| formula | space group | case | observed | theory | remark | result |
|---|---|---|---|---|---|---|
| CoAu2Cu | C2/m | +1% biaxial strain in the (100) plane | - | DFT (PBEsol) | - | V/N 14 Å3/atom |
| V2TaNbO8 | Pm | under biaxial strain of +1% in the (001) plane | - | MACE-MPA-0 (machine-learned potential) | - | elastic strain energy 1.694 meV/atom; mean in-plane normal stress in the tension-positive convention 2.327 GPa |
| Hf4CN2 | I-4m2 | -2.25% [110] uniaxial strain | - | PET-OMat-S (machine-learned potential) | - | V/N 13 Å3/atom |
| TiHfCN | R3m | - | - | DFT (r2SCAN) | - | V/N 11 Å3/atom |
| ZnGeO3 | R3c | lattice fixed to that of ZnSnO3 | - | DFT (r2SCAN) | doubtful | hole effective mass (harmonic mean over directions) 2.611 m₀ |
| AlGaAsSb | P3m1 | - | - | DFT (PBEsol) | doubtful | C44 26.23 GPa; VRH Poisson's ratio 0.287; empirically estimated Vickers hardness 4.454 GPa; longitudinal wave speed cL in a polycrystal 4.589 km/s; transverse sound velocity vt of the polycrystalline aggregate 2.508 km/s; ΘD (elastic) 281.2 K |
| B2 InRh | - | - | volume = 16.32 Å³/atom (diffraction) | DFT (PBE) | - | V/N 17 Å3/atom |
| Zn2MgO3 | C2/m | under biaxial strain of +0.75% in the (001) plane | - | rigid-ion Morse (force field) | - | elastic strain energy 1.207 meV/atom; mean in-plane normal stress in the tension-positive convention 2.755 GPa |
| MoWSi4 | Cmmm | under biaxial strain of -3% in the (100) plane | - | DFT (LDA) | without LO-TO splitting | highest phonon wavenumber at q = 0 (without LO–TO splitting) 499 cm-1 |
| Te | Pm-3m | under biaxial strain of +2% in the (001) plane, other dimensions fixed | - | PET-MAD-S 1.6 (machine-learned potential) | - | elastic strain energy 8.801 meV/atom; mean in-plane normal stress in the tension-positive convention 2.031 GPa |
| ZnPbSe2 | P3m1 | - | - | DFT (PBEsol) | - | enthalpy of formation -0.4 eV/atom |
| Ir3Ni5Ge2Si6 | Pm | - | - | PET-OMat-S (machine-learned potential) | - | bulk elastic modulus 168 GPa |
| BeTe3 | P-421m | - | - | vdW-DF2 | - | enthalpy of formation 0.4 eV/atom |
| WHfAg2S6 | R3 | - | - | DFT (PBE) | doubtful: the gap is so narrow that the bands may be inverted | hole effective mass (harmonic mean over directions) 0.762 m₀ |
| ThAu2 | P6/mmm | - | - | DFT (PBEsol) | - | enthalpy of formation -0.7 eV/atom |
| wurtzite ZnSe | P6_3mc | under biaxial strain of -1% in the (0001) plane | - | Stillinger-Weber (force field) | - | elastic strain energy 1.580 meV/atom; mean in-plane normal stress in the tension-positive convention -1.107 GPa |
| MnIr | P4/mmm | [110] axis strained by +3%, remaining dimensions unchanged | - | LAK | - | theoretical bandgap 0.0 eV |
| Hg2SeTe | P3m1 | - | - | DFT (PBE) | without LO-TO splitting | highest phonon wavenumber at q = 0 (without LO–TO splitting) 147 cm-1 |
| Mg2Hg3Pt3 | Pm | - | - | PET-OMat-S (machine-learned potential) | - | V/N 19 Å3/atom |
| TaLi3O4 | I4/mmm | - | TaLi3O4 (C2/c): volume = 9.43 Å³/atom (293 K, diffraction) | DFT (PBE) | - | V/N 9 Å3/atom |
| ZrGeTe4 | Cmc2_1 | -3.6% [001] uniaxial strain | - | r2SCAN+D3(BJ) | - | first-shell Ge bond distance (max.) 2.827 Å; average strain perpendicular to the loading direction 1.144 % |
| InScO3 | R3c | - | - | MACE-MPA-0+D3(BJ) (machine-learned potential) | without LO-TO splitting | highest phonon wavenumber at q = 0 (without LO–TO splitting) 623 cm-1 |
| Pb2AlSbO6 | P4/mmm | - | - | MACE-MPA-0 (machine-learned potential) | - | bulk elastic modulus 145 GPa |
| Ni4GeSi3 | R3 | under biaxial strain of -0.5% in the (0001) plane | - | MACE-MPA-0 (machine-learned potential) | - | elastic strain energy 0.428 meV/atom; mean in-plane normal stress in the tension-positive convention -1.187 GPa |
| Ga3Fe | P4_2/mnm | under biaxial strain of +2.4% in the (001) plane | - | DFT (r2SCAN) | doubtful | hole effective mass (harmonic mean over directions) 0.732 m₀ |
| rhombohedral TiBaO3 | R3m | under biaxial strain of -1.6% in the (0001) plane | unstrained TiBaO3 (R3m): volume = 12.83 Å³/atom (diffraction) | PET-MAD-S 1.6 (machine-learned potential) | - | V/N 13 Å3/atom |
| AgP2 | P2_1/c | - | - | LAK | - | theoretical bandgap 1.1 eV |
| Cs | Im-3m | - | bulk modulus = 2 GPa (300 K) | optB88-vdW | - | bulk elastic modulus 3 GPa |
| Pd2Ni2GeSi3 | Pm | +2% biaxial strain in the (001) plane | - | AM05 | - | V/N 14 Å3/atom |
| Tc2Al | I4/mmm | -0.75% uniaxial strain along [001] | - | RPBE | - | density of states within about 0.2 eV of the Fermi energy 0.545 states/eV per atom; Fermi velocity averaged over the Fermi surface 4.354 10⁵ m/s |
| NbRuO4 | Cmmm | - | - | SevenNet-0 (machine-learned potential) | - | bulk elastic modulus 219 GPa |
| Hf3S2Se3Te | P3m1 | under biaxial strain of +1.2% in the (0001) plane | - | PBE+SOC | doubtful | density of states within about 0.2 eV of the Fermi energy 0.134 states/eV per atom |